{"formula": "tetragonal barium magnesium bismuth fluoride (BaMgBiF)", "sg": "P4/nmm, #129", "xc": "revTPSS", "theoretical bandgap [eV]": 0.92, "observed": "band gap = 0.9 eV (LaOAgS-type (1111) tetragonal, powder, diffuse reflectance)"}
{"formula": "trigonal Zr2NbS3Te3", "sg": "P3m1, #156", "xc": "DFT-LDA", "theoretical bandgap [eV]": 0.00}
{"formula": "trigonal tantalum niobium molybdenum carbide (TaNb6MoC4)", "sg": "P3m1, #156", "xc": "HSE06 hybrid DFT", "theoretical bandgap [eV]": 0.00}
{"formula": "cubic yttrium tungsten fluoride (YWF6)", "sg": "Fm-3m, #225", "case": "(001) in-plane biaxial strain of +0.5%", "xc": "SCAN+rVV10", "theoretical bandgap [eV]": 0.00}
{"formula": "C7H8Se", "sg": "P21", "case": "at 1 GPa", "xc": "r²SCAN+D3(BJ)+SOC", "theoretical bandgap [eV]": 3.21}
{"formula": "rhombohedral ordered Mg0.4Cd0.6Se0.6Te0.4", "sg": "R3m, #160", "case": "(10-10) plane strained biaxially by -4.5%, remaining dimensions unchanged", "xc": "r2SCAN meta-GGA", "theoretical bandgap [eV]": 0.81}
{"formula": "monoclinic chromium rhodium telluride (CrRh2Te4)", "sg": "C2/m, #12", "xc": "HSE06 hybrid DFT", "theoretical bandgap [eV]": 0.00}
{"formula": "Sc3NiGa2Al3", "sg": "P-62m", "xc": "GGA-PBEsol", "theoretical bandgap [eV]": 0.00}
{"formula": "trigonal ordered Sn0.5Ge0.5C2", "sg": "P-3m1, #164", "xc": "HSE06 hybrid DFT", "theoretical bandgap [eV]": 0.00}
{"formula": "In4NPBi2", "sg": "P3m1", "case": "at 2 GPa", "xc": "GGA-PBEsol", "theoretical bandgap [eV]": 0.00}
{"formula": "orthorhombic cobalt iridium nickel silicide (CoIrNi2Si4)", "sg": "Pmm2, #25", "xc": "DFT-LDA", "theoretical bandgap [eV]": 0.00}
{"formula": "monoclinic barium lanthanum iridium oxide (Ba2LaIrO6)", "sg": "C2/m, #12", "xc": "BEEF-vdW", "theoretical bandgap [eV]": 0.00}
{"formula": "monoclinic C4H7BrClNS2", "sg": "Cc, #9", "xc": "HSE06+D3", "theoretical bandgap [eV]": 3.57}
{"formula": "orthorhombic ordered Mg0.25Hg0.25Zn0.5Te", "sg": "Amm2, #38", "case": "(010) plane strained biaxially by +2%, remaining dimensions unchanged", "xc": "MN12-SX", "theoretical bandgap [eV]": 1.17}
{"formula": "tetragonal barium titanium tin oxide (Ba2TiSnO6)", "sg": "P4/mmm, #123", "case": "P4/mmm ordering, 67% unlike pairs", "xc": "SCAN+rVV10", "theoretical bandgap [eV]": 3.01}
{"formula": "cubic manganese rhodium cobalt germanide (MnRhCoGe)", "sg": "F-43m, #216", "case": "+2% [111] uniaxial strain, lateral dimensions fixed", "xc": "r2SCAN meta-GGA", "theoretical bandgap [eV]": 0.00}
{"formula": "tetragonal intermetallic Co4AgRu5", "sg": "P4/mmm, #123", "case": "-2% axial strain in the [100] direction", "xc": "HSE06 hybrid DFT", "theoretical bandgap [eV]": 0.00}
{"formula": "GeSc4Se7", "sg": "P-3m1", "xc": "HSE06 hybrid DFT", "theoretical bandgap [eV]": 1.63}
{"formula": "orthorhombic intermetallic CaLa2CoBi", "sg": "Imma, #74", "case": "(001) in-plane biaxial strain of +1%", "xc": "vdW-DF3-opt1", "theoretical bandgap [eV]": 0.00}
{"formula": "rhombohedral gold tantalum bromide (AuTaBr6)", "sg": "R-3, #148", "xc": "PBE0", "theoretical bandgap [eV]": 2.33}
{"formula": "trigonal HfGeSi2O8", "sg": "P3, #143", "case": "(0001) in-plane biaxial strain of +1.6%", "xc": "HSE06@PBE", "theoretical bandgap [eV]": 6.38}
{"formula": "monoclinic intermetallic Ba2Au2Zn", "sg": "C2/m, #12", "case": "(001) in-plane biaxial strain of +0.8%", "xc": "r2SCAN meta-GGA", "theoretical bandgap [eV]": 0.00}
{"formula": "trigonal intermetallic RuCu3Al6", "sg": "P3m1, #156", "xc": "r2SCAN meta-GGA", "theoretical bandgap [eV]": 0.00}
{"formula": "Hg7S2Te5", "sg": "R3m", "xc": "HSE06 hybrid DFT", "theoretical bandgap [eV]": 0.00}
{"formula": "monoclinic Ca5B3O9F", "sg": "Cm, #8", "case": "[100], [010] shear strain component = +6.75%", "xc": "GGA-PBEsol", "theoretical bandgap [eV]": 4.34}
{"formula": "monoclinic In4As3PS4", "sg": "Cm, #8", "xc": "mBEEF", "theoretical bandgap [eV]": 0.00}
{"formula": "Zr4AsP3", "sg": "Pm-3m", "xc": "r2SCAN meta-GGA", "theoretical bandgap [eV]": 0.00}
{"formula": "monoclinic indium palladium bismuth antimonide (InPd4BiSb2)", "sg": "Cc, #9", "xc": "GGA-PBEsol", "theoretical bandgap [eV]": 0.00}
{"formula": "tetragonal C4H12I2CuN20", "sg": "P4nc, #104", "xc": "HSE06+D3(BJ)", "theoretical bandgap [eV]": 2.83}
{"formula": "tetragonal sodium iron phosphide (NaFeP)", "sg": "P4/nmm, #129", "case": "at 3 GPa", "xc": "DFT-LDA", "theoretical bandgap [eV]": 0.00}
{"formula": "Mg3TaO4", "sg": "Cmmm", "xc": "LAK", "theoretical bandgap [eV]": 0.00}
{"formula": "monoclinic ordered Sn0.6Ge0.4", "sg": "Cm, #8", "xc": "DFT-LDA", "theoretical bandgap [eV]": 0.00}